{"compound": "rhombohedral Ga7P3Sb4", "space_group": "R3m", "method": "DFT (PBEsol)", "average volume per atom [Å3/atom]": 24.8}
{"compound": "Cr3Si-type Nb3Rh", "system": "(001)-plane biaxial strain: -0.8%", "expt.": "unstrained Nb3Rh (Pm-3n): volume 16.73 Å³/atom (diffraction)", "method": "PET-OMAD-S (machine-learned potential)", "average volume per atom [Å3/atom]": 16.5}
{"compound": "trigonal InNO4", "space_group": "P3_221", "system": "-3% strain applied along the [11-20] axis", "method": "DFT (PBE)", "average volume per atom [Å3/atom]": 10.3}
{"compound": "rhombohedral gallium(III) telluride", "space_group": "R-3m", "method": "DFT-LDA", "average volume per atom [Å3/atom]": 25.6}
{"compound": "zinc-blende mercury telluride", "system": "at 4 gigapascals", "expt.": "HgTe (F-43m) at ambient pressure: volume 33.50 Å³/atom (diffraction)", "method": "DFT (PBE)", "average volume per atom [Å3/atom]": 33.5}
{"compound": "tetragonal Sb2TaMoO8", "space_group": "I-4", "method": "DFT (PBE)", "average volume per atom [Å3/atom]": 13.2}
{"compound": "trigonal NiCu7In4", "space_group": "P-3m1", "system": "at 12 gigapascals", "method": "DFT (r2SCAN)", "average volume per atom [Å3/atom]": 13.5}
{"compound": "tetragonal Tl2InSbS4", "space_group": "P-42m", "method": "PET-OMAD-S (machine-learned potential)", "average volume per atom [Å3/atom]": 26.9}
{"compound": "GeSiCSn", "space_group": "Cm", "system": "at 20 GPa", "method": "DFT (r2SCAN)", "average volume per atom [Å3/atom]": 14.7}
{"compound": "orthorhombic ZrNbTi2Si4", "space_group": "Pmmm", "system": "at 2.5 gigapascals", "method": "DFT (r2SCAN)", "average volume per atom [Å3/atom]": 15.4}
{"compound": "hexagonal SmO", "space_group": "P6_3/mmc", "system": "at 12 gigapascals", "expt.": "SmO (Fm-3m) at ambient pressure: volume 15.52 Å³/atom (diffraction)", "method": "DFT (PBE)", "average volume per atom [Å3/atom]": 17.0}
{"compound": "orthorhombic HfZr2VN4", "space_group": "Pmm2", "method": "DFT (PBE)", "average volume per atom [Å3/atom]": 11.4}
{"compound": "tetragonal Mg2TiZrO6", "space_group": "P4/mcc", "method": "SevenNet-l3i5 (machine-learned potential)", "average volume per atom [Å3/atom]": 11.8}
{"compound": "orthorhombic lead zirconate", "space_group": "Amm2", "expt.": "volume 14.36 Å³/atom (diffraction)", "method": "DFT-LDA", "average volume per atom [Å3/atom]": 14.1}
{"compound": "orthorhombic Ga3NAs2", "space_group": "Imm2", "method": "DFT (PBEsol)", "average volume per atom [Å3/atom]": 18.3}
{"compound": "tetragonal NaLaSn2O6", "space_group": "I-42m", "method": "DFT (r2SCAN)", "average volume per atom [Å3/atom]": 12.9}